We ran PBEsol on Al5CuNi3Ru (P4mm) and found that its volume is 12.3 Å³ per atom.
When CInLa3 (Pm-3m) is calculated with PBE, the density of states within about 0.2 eV of the Fermi level is 0.733 states/eV per atom.
We ran LDA on BN2Sb (P-3m1) (remark: without LO-TO splitting) and found that its highest zone-center phonon frequency is 761 cm⁻¹.
In experiments on unstrained MnPS3 (monoclinic, C2/m), the band gap is 3.0 eV. We ran TASK on MnPS3 (C2/m) ((001) in-plane biaxial strain of +1%) and found that its calculated smallest direct gap is 2.529 eV.
When unstrained GaInS3 (P61) is measured, the band gap is 2.73 eV (imaging spectroscopic ellipsometry). We ran LDA on GaInS3 (R3c) ((0001) in-plane biaxial strain of -1.5%) and found that its calculated smallest direct gap is 0.321 eV.
We ran PBEsol on LaNO2Zr (Pmma) and found that its lowest optical phonon at the zone centre (negative if imaginary) is -238.5 cm⁻¹.
When Al3AsGa3P5 (P3m1) is calculated with PET-OMat-S+D3(BJ) (machine-learned potential), the lowest optical phonon at the zone centre (negative if imaginary) is 45.91 cm⁻¹.
When Ga4Ni3Pt (R3) ((0001) in-plane biaxial strain of +0.5%) is calculated with PBEsol, the density of states within about 0.2 eV of the Fermi level is 0.328 states/eV per atom.